DFT results

| Compound | Space group | System | Method | Remark | Result | measured |
|---|---|---|---|---|---|---|
| Hg₃S₂Se | C2 | - | PBE+D3(BJ) | - | lattice constant a 7.346 Å; lattice constant b 4.177 Å; lattice constant c 9.595 Å | - |
| ScAl2InO6 | R3 | - | DFT (PBEsol) | - | shear modulus (Hill average) 101.2 GPa; Young's modulus (Hill average) 257.0 GPa; elastic constant C11 377.2 GPa; elastic constant C12 167.2 GPa; elastic constant C13 96.45 GPa; elastic constant C33 253.4 GPa | - |
| Na₁₂Au₂CuAgO₈ | Amm2 | - | WC | - | mean electron mass 0.94 m_e | - |
| PdPtTe₂ | Pm | - | WC | - | density of states within about 0.4 eV of the Fermi level 0.273 states/eV per atom | - |
| yttrium monobromide (YBr) | P3̄m1 | - | rVV10 | - | density of states within about 0.2 eV of the Fermi level 1.379 states/eV per atom; mean Fermi velocity 2.017 10⁵ m/s | - |
| zinc-blende indium phosphide | F4̄3m | (110) surface, 6.2 Å thick layer | PBE+D3 | doubtful: it includes the strain energy of another functional's geometry | surface energy 0.8 J/m2 | surface energy 0.86 J/m² (single crystal, (110) face, indentation bend fracture) |
| Al₃InPAs₂Sb | Amm2 | - | PET-OMat-S (machine-learned potential) | - | volume 21 Å³/atom | - |
| BAlN₂ | Pmn2₁ | (010) surface, 10.1 Å thick layer | r2SCAN meta-GGA | - | ionization energy 4.8 eV | - |
| dolomite-type SrB2SnO6 | R-3 | In substituting for Sn, 1 in 4 | r2SCAN meta-GGA | - | substitution energy 2.4 eV | - |
| alpha-tantalum | - | (110) surface, 4.7 Å thick layer | EAM (force field) | - | surface energy 1.9 J/m2 | Ta (Im-3m): mean surface energy 2.5 J/m² (solid-vapor, at the melting point) |
| fluorite-type magnesium fluoride | - | - | DFT (PBE) | - | volume 10 Å³/atom | MgF2 (P42/mnm): volume 10.87 Å³/atom (diffraction) |
| magnesium metasilicate (MgSiO₃) | C2/m | - | DFT (PBEsol) | - | lattice constant a 10.69 Å; lattice constant b 2.801 Å; lattice constant c 6.327 Å; density 3.639 g/cm³; mean distance to the nearest neighbour 1.778 Å; β of the conventional cell 104.7 ° | MgSiO3 (enstatite, Pbca): density 3.21 g/cm³ (specific gravity) |